First-principles data

[GGA-PBEsol] ThRu2SiP in I4mm, #107: volume = 16.4 Å³/atom
[r²SCAN] titanite-type CaSi2O5: volume = 10.0 Å³/atom; vs lab value: volume = 10.00 Å³/atom (diffraction)
[r²SCAN] spinel magnesium cobaltite: volume = 9.4 Å³/atom
[r2SCAN+rVV10] Li2CdCl4 in R-3m, #166: volume = 22.9 Å³/atom